{"compound": "Mo4S7Se", "space_group": "Cm", "system": "Cl substituting for S (site 2 of 7), 7.14% Cl", "method": "PBE+D3(BJ)", "theoretical max. energy gap near EF [eV]": 0.574, "theoretical gap between the highest occupied and lowest unoccupied levels [eV]": 0.000}
{"compound": "rhombohedral PbAl2SnO6", "space_group": "R3", "system": "neutral tin vacancy defect (VSn), 40-atom cell", "method": "HSE06@PBE", "remark": "doubtful", "theoretical max. energy gap near EF [eV]": 0.971}
{"compound": "Li7TaO6", "space_group": "R3", "method": "DFT (LDA)", "theoretical max. energy gap near EF [eV]": 4.496, "theoretical gap between the highest occupied and lowest unoccupied levels [eV]": 4.496}
{"compound": "tetragonal strontium nickel tungstate", "system": "chlorine incorporated on the oxygen sublattice (ClO) (6-fold site), 1 in 18", "method": "HSEsol", "remark": "doubtful", "theoretical max. energy gap near EF [eV]": 2.849, "theoretical gap between the highest occupied and lowest unoccupied levels [eV]": 0.000, "net magnetic moment of the simulation cell (spin only) [μ_B]": 5, "maximum local spin moment [μ_B]": 1.711, "lab value": "undoped Sr2NiWO6 (I4/m): band gap 3.3 eV (powder, UV-vis diffuse reflectance)"}
{"compound": "hexagonal In2GaAlO6", "space_group": "P-6m2", "system": "neutral indium self-interstitial (In_i), 30-atom cell", "method": "optB88-vdW", "theoretical max. energy gap near EF [eV]": 2.016, "theoretical gap between the highest occupied and lowest unoccupied levels [eV]": 0.000}
{"compound": "CuCrOS", "space_group": "Pm", "system": "neutral O vacancy (site 1 of 2), 32-atom cell", "method": "DFT (LDA)", "theoretical max. energy gap near EF [eV]": 0.410, "theoretical gap between the highest occupied and lowest unoccupied levels [eV]": 0.410}
{"compound": "tetragonal Bi2O2Se (bismuth oxyselenide)", "space_group": "I4/mmm", "system": "neutral oxygen self-interstitial (O_i), 25-atom cell", "method": "DFT (LDA)", "theoretical max. energy gap near EF [eV]": 0.277, "theoretical gap between the highest occupied and lowest unoccupied levels [eV]": 0.277}
{"compound": "Ge2Si", "space_group": "P3m1", "system": "neutral Ge-on-Si antisite (site 2 of 4), 36-atom cell", "method": "DFT-HSE06", "theoretical max. energy gap near EF [eV]": 1.048, "theoretical gap between the highest occupied and lowest unoccupied levels [eV]": 1.048}
{"compound": "Al2PAs", "space_group": "R3m", "system": "under +4.5% of biaxial strain in the (0001) plane ({111} on the underlying cubic axes)", "method": "PBE0@PBE", "theoretical max. energy gap near EF [eV]": 2.510, "theoretical gap between the highest occupied and lowest unoccupied levels [eV]": 2.510}
{"compound": "tetragonal ZrGeO4 (zirconium germanate)", "space_group": "I-4m2", "method": "HSEsol", "theoretical max. energy gap near EF [eV]": 4.946, "theoretical gap between the highest occupied and lowest unoccupied levels [eV]": 4.946}
{"compound": "monoclinic LaTa3O9", "space_group": "C2/m", "method": "DFT-PBEsol", "theoretical max. energy gap near EF [eV]": 2.333, "theoretical gap between the highest occupied and lowest unoccupied levels [eV]": 2.333, "lab value": "LaTa3O9 (perovskite): band gap 3.87 eV"}
{"compound": "willemite-II Si3N4", "space_group": "I-43d", "system": "In substituting for Si, 1 in 12", "method": "DFT-PBE", "theoretical max. energy gap near EF [eV]": 3.735, "theoretical gap between the highest occupied and lowest unoccupied levels [eV]": 0.000, "lab value": "undoped Si3N4 (amorphous): band gap 5.0 eV (298 K)"}
{"compound": "trigonal LaYO3 (lanthanum yttrium oxide)", "space_group": "P-3m1", "method": "DFT-PBEsol", "theoretical max. energy gap near EF [eV]": 3.864, "theoretical gap between the highest occupied and lowest unoccupied levels [eV]": 3.864}
{"compound": "monoclinic GeSi2N4", "space_group": "P2_1/m", "method": "HSE06@PBE", "theoretical max. energy gap near EF [eV]": 5.266, "theoretical gap between the highest occupied and lowest unoccupied levels [eV]": 5.266}
{"compound": "monoclinic ordered Ge0.25Si0.75O2", "space_group": "C2/m", "method": "vdW-DF", "theoretical max. energy gap near EF [eV]": 3.440, "theoretical gap between the highest occupied and lowest unoccupied levels [eV]": 3.440}
{"compound": "trigonal BeCd3Zn2S6", "space_group": "P3m1", "system": "bismuth incorporated on the cadmium sublattice (BiCd) (site 1 of 3), 1 in 9", "method": "r2SCANh", "theoretical max. energy gap near EF [eV]": 1.737, "net magnetic moment of the simulation cell (spin only) [μ_B]": 1, "maximum local spin moment [μ_B]": 0.294}